HSE06 predicts that BaAgSb (R3m) has a calculated E_g (direct) of 0.96 eV, a calculated E_g^SOC of 0.26 eV and a calculated lowest direct bandgap including spin-orbit interaction of 0.81 eV.
HSE06 gives C₁₄H₁₄CdO₈ (P1̄) a calculated E_g (direct) of 3.92 eV and a calculated E_g^SOC of 3.88 eV.
When Cr2S3 (R-3) is measured, the band gap is 0.98 eV (powder, UV-Vis absorption). HSE06 gives Cr2S3 (P-1) a calculated E_g (direct) of 1.73 eV.
r2SCAN predicts that CsHSeO3 (P-1) has a calculated E_g (direct) of 4.89 eV.
HSE06 predicts that BaAgScSe3 (P21/m) has a calculated E_g (direct) of 1.53 eV and a calculated E_g^SOC of 1.38 eV.
HSE06 predicts that Rb₃Ag₂ZnF₉ (P3̄m1) has a calculated E_g (direct) of 0.50 eV.
GW (G0W0 from r²SCAN) gives MgZnSn2As4 (I-4) a calculated E_g (direct) of 1.04 eV, a Z_VBM of 0.74, a QP renormalization factor Z_CBM of 0.76, a calculated E_g^SOC of 0.95 eV and a calculated lowest direct bandgap including spin-orbit interaction of 0.95 eV.
As measured, CaMnO3 (Pnma) has an optical gap of 1.55 eV (at room temperature, from the onset of optical conductivity). HSE06 gives CaMnO3 (Imma) a calculated E_g (direct) of 2.39 eV.
HSE06 gives LaYIrO6 (P-31c) a calculated E_g (direct) of 1.90 eV.
HSE06 predicts that Tl₂MnHf₂Se₆ (C2/m) has a calculated E_g (direct) of 1.55 eV and a calculated E_g^SOC of 1.43 eV.
HSE06 gives Ag2ScInO4 (P-3m1) a calculated E_g (direct) of 3.13 eV and a calculated E_g^SOC of 2.17 eV.
HSE06 predicts that Na₂TlTaO₄ (I4̄2m) has a calculated E_g (direct) of 4.71 eV, a calculated E_g^SOC of 4.43 eV and a calculated lowest direct bandgap including spin-orbit interaction of 4.50 eV.
HSE06 gives Sr2ZrSnO6 (P21/c) a calculated E_g (direct) of 6.00 eV, a calculated E_g^SOC of 5.93 eV and a calculated lowest direct bandgap including spin-orbit interaction of 6.01 eV.
r²SCAN+rVV10 gives Na₂TcI₈ (C2/m) a calculated E_g (direct) of 0.99 eV and a calculated E_g^SOC of 0.89 eV.
HSE06 predicts that NaPd2S3 (P-3m1) has a calculated E_g (direct) of 1.55 eV and a calculated E_g^SOC of 1.36 eV.
HSE06 predicts that Na₂CeF₆ (P321) has a calculated E_g (direct) of 4.49 eV, a calculated E_g^SOC of 4.33 eV and a calculated lowest direct bandgap including spin-orbit interaction of 4.34 eV.